[GAM] ScGaInP₃ in P6₃mc: formation energy from the elements = -0.28 eV/atom
[GGA-PBEsol] Zn₂SnCdTe₄ in I4̄, uniaxial [001] strain of -1.5% (remark: without LO-TO splitting): maximum zone-center phonon frequency (no LO-TO splitting) = 178 cm^-1
[AM05] ScLi₂BO₄ in I4̄: average electron effective mass = 1.19 m₀
[r²SCAN] Na₂GeMoN₄ in I4̄, uniaxial [001] strain of -0.8% (remark: without LO-TO splitting): maximum zone-center phonon frequency (no LO-TO splitting) = 975 cm^-1
[r2SCAN+SOC] Al₂Rh₃La in P6/mmm, in the LaAg₃Al₂ lattice (remark: doubtful): near-Fermi-level density of states (DOS, window half-width ≈ 0.2 eV) = 0.767 states/eV per atom
[BEEF-vdW] orthorhombic copper germanium selenide in Imm2, (001) plane strained biaxially by +1%: near-Fermi-level density of states (DOS, window half-width ≈ 0.2 eV) = 0.192 states/eV per atom, ΔE vs. the undeformed cell = 0.866 meV/atom, avg. in-plane stress (+ = tension) = 0.615 GPa
[LDA] RhFeSi₂ in P4/mmm, in the FeCoSi₂ lattice: near-Fermi-level density of states (DOS, window half-width ≈ 0.2 eV) = 0.715 states/eV per atom, avg. Fermi velocity v_F = 2.926 10⁵ m/s, electron spin polarization in an energy window around E_F = 40.01 %, largest local magnetic moment (spin contribution) = 0.571 μB
[LDA] Zr3SeS in Cmcm (remark: doubtful: it includes the strain energy of another functional's geometry): excess enthalpy over a mechanical mixture of I4/mmm Zr₃Se₂ and I4/mmm Zr₃S₂ = 18.18 meV/atom
[SG4] gallium orthophosphate (GaPO₄) in I4̄: average volume per atom = 15.3 Å^3/atom; vs measured: GaPO4 (P3121): volume 12.74 Å³/atom (293 K, diffraction)
[GGA-PBEsol] TaLaN₂S in P4mm: formation energy from the elements = -1.55 eV/atom
[vdW-DF2] AlSnY₂C in P4/mmm: average volume per atom = 21.6 Å^3/atom
[LDA] Rh₂MoW in Cmmm: near-Fermi-level density of states (DOS, window half-width ≈ 0.2 eV) = 0.536 states/eV per atom
[GGA-PBEsol] CdTl4Sb4Se in R3m: formation energy from the elements = 0.06 eV/atom
[HSE] CaAgGaTe3 in Cm: calculated band gap = 1.02 eV
[LDA] AlIn₂ScN₄ in R3̄m: formation energy from the elements = -0.89 eV/atom
[r²SCAN] Au2MnGeS4 in I-4: net magnetization = 0.00 μ_B/atom
[SevenNet-0+D3(BJ) (machine-learned potential)] lutetium orthotantalate (LuTaO₄) in I4₁/a (remark: doubtful: the cell is unstable against strain in DFT): C11 = 276.2 GPa, C12 = 137.1 GPa, C13 = 73.39 GPa, C33 = 237.3 GPa, C44 = 29.53 GPa
[r2SCAN-L] PtTiSi in P6₃mc, in the TiCoSi lattice: near-Fermi-level density of states (DOS, window half-width ≈ 0.2 eV) = 0.347 states/eV per atom
[MS-PBEl] Tl₂Se₅ in I4/m: formation energy from the elements = -0.04 eV/atom
[HSE06+D3(BJ)] Mo₃WSe₈ in P6̄m2, uniaxial [112̄0] strain of +1.5%: calculated minimum direct energy gap = 1.819 eV, ΔE vs. the undeformed cell = 2.706 meV/atom, axial stress under uniaxial loading (tensile positive) = 2.999 GPa
[N12] AuSr₂ in Fm3̄m: average volume per atom = 37.5 Å^3/atom
[PET-OMAD-S+D3(BJ) (machine-learned potential)] HfSe₂BrCl in P1: arithmetic mean of the Voigt and Reuss shear moduli = 18.69 GPa, Hill-averaged Young's modulus = 46.65 GPa, highest Gamma-point phonon wavenumber of the calculated cell = 311.1 cm^-1, excess enthalpy over a mechanical mixture of P1̄ HfSe₂Cl₂ and P1̄ HfSe₂Br₂ = 4.645 meV/atom, ν (Hill average) = 0.248
[GGA-PBEsol] FeGeN₂ in P6₃/mmc (remark: without LO-TO splitting): maximum zone-center phonon frequency (no LO-TO splitting) = 729 cm^-1
[GGA-PBEsol] V2MoO8 in Cmm2, -1% uniaxial strain along [001]: average volume per atom = 12.8 Å^3/atom; vs measured: unstrained V2MoO8 (Cmm2): volume 13.18 Å³/atom (diffraction)
[GGA-PBEsol] C in Fd-3m, +1.2% biaxial strain in the (110) plane: calculated band gap = 3.88 eV; vs measured: unstrained C (diamond, Fd-3m): band gap 5.47 eV (300 K)
[GGA-PBEsol] ZnCdMg₆Se₈ in P4/mmm: formation energy from the elements = -1.05 eV/atom
[r2SCAN+SOC] SnMg₃S₄ in P4/mmm: near-Fermi-level density of states (DOS, window half-width ≈ 0.2 eV) = 0.018 states/eV per atom
[optB86b-vdW] CsKAs2O4 in C2 (remark: doubtful: it includes the strain energy of another functional's geometry): formation energy from the elements = -1.59 eV/atom
[r2SCAN+SOC] ZnPt₂Rh in Cmmm, (001) plane strained biaxially by -4.5%: avg. Fermi velocity v_F = 4.521 10⁵ m/s, ΔE vs. the undeformed cell = 75.52 meV/atom, avg. in-plane stress (+ = tension) = -17.16 GPa
[HSE] AuPtIrMn in Pmmm (remark: not the ground state; without LO-TO splitting): maximum zone-center phonon frequency (no LO-TO splitting) = 210 cm^-1
[rVV10] YTiO in P4/nmm: lowest ω_opt(Γ) (< 0 if imaginary) = 123.7 cm^-1
[r²SCAN] LaLu3O6 in Pmn21, +1% biaxial strain in the (100) plane: average volume per atom = 13.1 Å^3/atom